{"formula": "F2Pb", "sg": "Fm-3m, #225", "case": "orthorhombic Aea2 starting geometry", "xc": "DFT (PBEsol)", "density [g/cm³]": 7.941, "mean distance to the nearest neighbour [Å]": 2.554, "lattice constant a [Å]": 5.897, "shortest distance from Pb to another atom [Å]": 2.554, "experiment": "density 7.79 g/cm³ (fluorite, single crystal, 300 K, X-ray density), a = 5.94 Å"}